Calculated properties

rock salt rubidium chloride (#225) by r²SCAN -> computed Eg 5.55 eV; vs expt.: band gap = 8.3 eV
CdMnO2 (#156), at the lattice parameters of CdZnO2 by DFT-LDA -> net magnetic moment μ 1.22 μB/atom
Hf2Zr2N3 (#160) by GGA-PBE -> D(E) averaged from about 0.2 eV below to about 0.2 eV above EF 0.653 states/eV per atom
Sr2CaF6 (#71), +3.6% (001) biaxial strain by r²SCAN+D3(BJ) -> computed minimum direct band gap 7.577 eV
tetragonal LaC2 (I4/mmm), -0.8% uniaxial strain along [001] by MACE-MPA-0 (machine-learned potential) -> volume 17.1 Å³/atom; vs expt.: unstrained LaC2 (I4/mmm): volume = 16.95 Å³/atom (diffraction)
Pb2TiSnO6 (#87) by MACE-MPA-0 (machine-learned potential) -> lowest ω_opt(Γ) (< 0 if imaginary) -67.76 cm⁻¹
YH2F (P4/mmm) by PET-MAD-S 1.6 (machine-learned potential) -> elastic stiffness c44 7.75 GPa
ordered Sn0.5Si0.5C (#160) by HSE06@PBE -> computed Eg 1.73 eV
ordered Mg0.75Zn0.25O (#221), -1% (001) biaxial strain by PET-OMat-S (machine-learned potential) (remark: without LO-TO splitting) -> highest phonon wavenumber at q = 0 (without LO–TO splitting) 524 cm⁻¹
Hf4ZrC4O (#160), -0.8% axial strain in the [1-100] direction by GGA-PBE -> mean ε_trans 0.172 %
GeBi3SbTe7 (#156) by DFT-LDA -> volume 31.4 Å³/atom
Tl4V2O7 (P-3m1) by r²SCAN -> net magnetic moment μ 0.00 μB/atom
ordered W0.5Mo0.5O2 (#14) by GGA-PBEsol -> mean bond length between the Mo site and its 6 nearest neighbours 2.018 angstrom
ordered Sc0.125Al0.875N (#8), strained +4.5% in shear between [100] and [001] by DFT-LDA -> average electron effective mass 0.34 mₑ
copper monotelluride (#194) by GGA-PBEsol -> ρ_calc 6.576 g cm⁻³, mean nearest-neighbour distance 2.507 angstrom, unit-cell parameter a 4.244 angstrom, c lattice constant 18.57 angstrom, mean first-shell distance at the Te site 2.563 angstrom; vs expt.: CuTe (vulcanite, Pmmn): density = 7.1 g/cm³ (calculated from unit cell, X-ray)
Sc2AlN3 (#164) by SevenNet-0 (machine-learned potential) -> volume 10.4 Å³/atom
In2Ga2P3As (#160), +1% axial strain in the [0001] direction by GGA-PBEsol (remark: doubtful: the gap is so narrow that the bands may be crossed or inverted) -> computed Eg 0.09 eV
gray tin (tin), +1.6% [001] uniaxial strain, lateral dimensions fixed by GGA-PBE (remark: without LO-TO splitting) -> highest phonon wavenumber at q = 0 (without LO–TO splitting) 179 cm⁻¹; vs expt.: Sn (diamond cubic (alpha-Sn), Fd-3m): highest zone-centre phonon = 198 cm⁻¹ (film, 300 K, Raman spectroscopy)
Sn3SiO8 (Immm), Immm order by GGA-PBEsol -> volume 11.0 Å³/atom
LiAlVP3 (Ama2) by GGA-PBEsol -> unit-cell parameter a 4.757 angstrom, cell length b 7.019 angstrom, c lattice constant 13.08 angstrom, ρ_calc 2.703 g cm⁻³, mean nearest-neighbour distance 2.326 angstrom
α-aluminum fluoride (#167) by PET-MAD-S 1.6+D3(BJ) (machine-learned potential) -> volume 10.5 Å³/atom; vs expt.: volume = 10.90 Å³/atom (diffraction)
ordered MoS0.25Se1.75 (#8), +1.6% (100) biaxial strain by PBE+D3(BJ) (remark: doubtful) -> average electron effective mass 0.64 mₑ
ordered Hf0.5Ti0.5O2 (#7) by GGA-PBE -> formation energy per atom -3.22 eV atom⁻¹; vs expt.: HfTiO4 (orthorhombic alpha-PbO2 type, disordered, Pbcn): formation enthalpy = -2034 kJ/mol (powder, 298 K, oxide-melt solution calorimetry with tabulated oxide enthalpies)
alpha-molybdenum trichloride, -3.6% (001) biaxial strain by rVV10 -> maximum first-shell bond length around chlorine 2.512 angstrom, lattice strain perpendicular to the (001) planes 2.338 %
TaNbC2 (P-6m2), +2.25% biaxial strain in the (10-10) plane by DFT-LDA -> density of states at the Fermi level 0.828 states/eV per atom, average band velocity magnitude at EF 3.623 10⁵ m/s
InGaNAs (#160) by GGA-PBEsol -> volume 18.6 Å³/atom
K3ScCl6 (Fm-3m) by DFT-LDA -> computed minimum direct band gap 3.899 eV
ordered GeS0.5Te0.5 (#8), +1% (001) biaxial strain by GGA-PBEsol -> computed Eg 0.31 eV
ZrCr6Ge6 (#191) by GGA-PBE -> unit-cell parameter a 5.053 angstrom, c lattice constant 8.292 angstrom
ordered Ga0.5Al0.5P (#115), P = 1.5 GPa by GFN1-xTB (tight binding) -> volume 21.4 Å³/atom
NaMgHBr2 (#10) by GGA-PBEsol -> ρ_calc 3.326 g cm⁻³, mean nearest-neighbour distance 2.467 angstrom, unit-cell parameter a 3.710 angstrom, cell length b 3.762 angstrom, c lattice constant 7.444 angstrom, cell angle beta (conventional cell) 90.17 deg
RuCoSi2 (#123) by PET-OMat-S (machine-learned potential) -> B0 223 GPa